Computed values

When RhCoHgAl (space group F-43m) (using the RhCoZnAl cell parameters) is calculated with HSE06, the net magnetic moment μ is 0.0 Bohr magnetons per atom.

We ran PBEsol+U on VTe (space group Cmcm) (-2% biaxial strain in the (001) plane) and found that its net magnetic moment μ is 0.0 Bohr magnetons per atom.

We ran PBEsol on Pt2PdFe9 (space group P4/mmm) (uniaxial strain ε = -1% along [001]) and found that its net magnetic moment μ is 2.1 Bohr magnetons per atom.

When CaTiF5 (space group C2/c) is calculated with HSE06, the net magnetic moment μ is 0.1 Bohr magnetons per atom.

When Fe3GaGe2 (space group P6/mmm) is calculated with LDA, the net magnetic moment μ is 0.7 Bohr magnetons per atom.

When Ni3IrPt4 (space group I4/mmm) is calculated with PBEsol, the net magnetic moment μ is 0.4 Bohr magnetons per atom.

When cubic perovskite strontium ferrate(IV) (space group Pm-3m) is calculated with PBEsol, the net magnetic moment μ is 0.7 Bohr magnetons per atom. In the lab, it shows a saturation moment per atom of 0.7 μB (in a saturating field, 4 K, pulsed-field magnetization along [111]).

When MgV5O12 (space group C2) (uniaxial strain ε = -2% along [100]) is calculated with r2SCAN+rVV10, the net magnetic moment μ is 0.2 Bohr magnetons per atom.